Computed values

Na3Li(C2O4)2 (space group P1) | r2SCAN+rVV10 | volume: 11 Å³/atom
trigonal NaLa2Th2B (space group P-3m1, No. 164) | DFT (r2SCAN) (remark: the magnetic order is undecided) | largest atomic moment: 0.10 μB | magnetisation: 0.05 T | size of the spin polarisation at Fermi level: 10 %
CsTbS2 (space group R-3m) | hybrid DFT (HSE06) (remark: 4f levels left out) | calculated least direct gap: 3.59 eV | calculated band gap with spin-orbit coupling: 2.93 eV
tetragonal Zn2OSe (space group I-42d, No. 122), (102) surface plane | DFT (r2SCAN) | ionization energy: 5.9 eV
triclinic GdAg14Cd6GaSn6Te14Se14 (space group P1, No. 1) | hybrid DFT (HSE06) | calculated band gap: 0.6 eV
tetragonal lithium gallium telluride (space group P41212, No. 92) | hybrid DFT (HSE06) | calculated band gap: 2.1 eV; vs lab value: LiGaTe2 (chalcopyrite, I-42d): band gap = 2.31 eV
LaPd5Si (space group P4/mmm) | DFT (r2SCAN) | volume: 17 Å³/atom
Nb2Cr3Ni7P11S2 (space group P3m1) | DFT (r2SCAN) | largest atomic moment: 1.59 μB | magnetisation: 0.00 T | size of the spin polarisation at Fermi level: 0.00 % | lead of parallel spins over the best other order: -40 meV per magnetic atom
monoclinic Ra5Sb4Te3 (space group C2/m, No. 12) | r2SCAN+rVV10 | volume: 44 Å³/atom
tetragonal Ba2Sc8Ir5Cu3 (space group P4/nmm, No. 129) | DFT (r2SCAN) | volume: 22 Å³/atom
K3SrCaY3Mn4O16 (space group Pm) | DFT (r2SCAN) (remark: the magnetic order is undecided) | net magnetic moment: 0.2 μB/atom
cubic potassium hexafluoromolybdate(III) (space group Ia-3, No. 206), (111) surface plane | DFT (r2SCAN) | ionization energy: 3.4 eV
tetragonal KLa3Te4 (space group I4/mmm, No. 139) | r2SCAN+rVV10 | formation energy: -1.8 eV/atom
triclinic Ta3Sb5O16 (space group P1, No. 1) | DFT (r2SCAN) | calculated least direct gap: 3.27 eV
Cu5O5N (space group P-1) | r2SCAN+U+rVV10 | Young's modulus: 61 GPa
tetragonal GaSi2C4P (space group I-42m, No. 121), (001) surface plane | DFT (r2SCAN) | surface energy: 2.3 J/m2
RePt2 (space group P-3m1), (01-11) surface | r2SCAN+rVV10 | work function: 5.5 eV
3C-silicon carbide (space group F-43m, No. 216) | hybrid DFT (HSE06) | volume: 10 Å³/atom; vs lab value: volume = 10.35 Å³/atom (diffraction)
cubic CsCu3Ge4Si3S12 (space group P-43n, No. 218), neutral vacant Ge site (Va_Ge), μ_Ge at the Ge-rich limit | r2SCAN+rVV10 | formation energy: 2.1 eV
SnGe2As3 (space group C2/m) | G0W0 from r2SCAN (with r2SCAN's spin-orbit coupling added) | calculated least direct gap by G0W0 with spin-orbit coupling: 0.82 eV | calculated excess of the least direct gap over the band gap by G0W0 with spin-orbit coupling: 0.00 eV
orthorhombic SrLaCuSe3 (space group Pnma, No. 62) | r2SCAN+rVV10 | net magnetic moment: 0.0 μB/atom
monoclinic Sr2RuTaO6 (space group P21/c, No. 14), (11-2) surface plane | DFT (r2SCAN) | surface energy: 1.4 J/m2
cubic dysprosia, Dy-site Ca (Ca_Dy) | r2SCAN, against HSE06's band edges (remark: 4f levels left out) | defect's deepest level, from the nearer band edge: 0.98 eV | defect's acceptor level, above the valence-band top: 0.98 eV
wurtzite beryllium telluride | hybrid DFT (HSE06) | calculated band gap: 2.9 eV; vs lab value: BeTe (F-43m): band gap = 2.8 eV (indirect)
SrY2Al8C8 (space group P2/m) | DFT (r2SCAN) | shear modulus: 88 GPa | Young's modulus: 212 GPa
trigonal Mg2Sc2Sn2O9 (space group P-3c1, No. 165), ion: Cu, by: interstitial, directions: 1 | HSE06 (on a learned potential's structures, which DFT didn't relax again where its forces were small, with any size correction from that potential's own relaxations, and in HSE06's lattice) | migration barrier for interstitial Cu along the easiest path, by HSE06: 1.62 eV
bcc molybdenum | DFT (r2SCAN) | density: 10.19 g/cm³ | cohesive energy: 5.63 eV/atom | states at Fermi level: 0.553 per eV per atom; vs lab value: density = 10.22 g/cm³ (bcc, 293 K), cohesive energy = 157 kcal/mol (300 K)
HfTi2O3 (space group P-62m), (10-10) surface | DFT (r2SCAN) | surface energy: 1.8 J/m2
CaFe3O(PO4)3 (space group P21/m) | r2SCAN+U | formation energy: -2.4 eV/atom
triclinic TaMoSb3S4 (space group P-1, No. 2) | r2SCAN+D4 | net magnetic moment: 0.0 μB/atom
cubic CaRhGe3 (space group Pm-3n, No. 223), (211) surface plane | DFT (PBEsol) | surface energy: 1.1 J/m2
triclinic PdSb32O47 (space group P1, No. 1) | HSEsol | formation energy: -1.3 eV/atom